DFT results

Bi2Se2Te, two-dimensional structure; rSCAN (remark: doubtful); electron affinity 5.08 eV
cinnabar-type HgTe; DFT (LDA) (remark: doubtful); DOS within ~0.2 eV of E_F 0.497 states/eV per atom
monoclinic GeSiN2O [Cm, No. 8], uniaxial strain ∥ [010]: +2%; DFT-PBE; E_strain 3.332 meV/atom; uniaxial stress (+ tensile, − compressive) 4.265 GPa
orthorhombic Hf2Mo2CN [Cmmm, No. 65], (010) in-plane biaxial strain of +3%; DFT-PBEsol; DOS within ~0.2 eV of E_F 0.658 states/eV per atom; E_strain 34.64 meV/atom; half-trace of the in-plane stress tensor (compression negative) 13.00 GPa
orthorhombic InB2N3 [Cmcm, No. 63]; TPSS; orientationally averaged effective hole mass (harmonic average) 0.561 mₑ
InGaCuO4 [R3m]; DFT-PBE (remark: without LO-TO splitting); maximum zone-center phonon frequency (no LO-TO splitting) 600 cm⁻¹
alpha-Bi; DFT-PBEsol; volume 34.4 Å³ per atom; vs measured: volume = 34.99 Å³/atom (4 K, diffraction)
trigonal gold copper iodide AuCu5I6 [P3m1, No. 156], (11-20) in-plane biaxial strain of -1%; DFT-PBEsol; E_strain 1.169 meV/atom; half-trace of the in-plane stress tensor (compression negative) -0.656 GPa
WC-type ZrS [P-6m2, No. 187]; AM05 (remark: doubtful); DOS within ~0.2 eV of E_F 0.121 states/eV per atom
rhodochrosite (MnCO3); DFT-PBE; largest local magnetic moment (spin contribution) 4.194 Bohr magnetons; vs measured: ordered moment = 5 μB (calcite, for Mn)
TaVH [Cm], -2% biaxial strain in the (001) plane; DFT-r2SCAN; DOS within ~0.2 eV of E_F 0.573 states/eV per atom; mean carrier speed at the Fermi energy 4.679 10⁵ m/s
rhombohedral SiSn [R3m, No. 160], ε_biax = -1.5% in the (0001) plane, all other strains zero; DFT-PBE (remark: doubtful); E_strain 5.186 meV/atom
monoclinic niobium tungsten oxide Nb3WO8 [C2/m, No. 12], uniaxial strain ∥ [010]: -0.75%; DFT-PBEsol; longest O bond length in the first coordination shell 2.076 Å; average lateral strain 0.207 %
trigonal TiGeSi2O8 [P3m1, No. 156], pressure: 5 GPa; DFT (LDA); electron effective mass m* 3.96 mₑ
zirconium molybdenum oxide ZrMo2O8, two-dimensional structure, in-plane uniaxial ε = +3.2%, ⊥ shortest lattice translation, other dimensions kept constant; DFT-PBEsol; E_strain 4.505 meV/atom; σ_2D (uniaxial, tensile positive) 1.978 N/m
trigonal Ti3Ir3Ge2Si [P3, No. 143], cell parameters taken from Ti3Co3Ge2Si; DFT-PBE; DOS within ~0.2 eV of E_F 0.603 states/eV per atom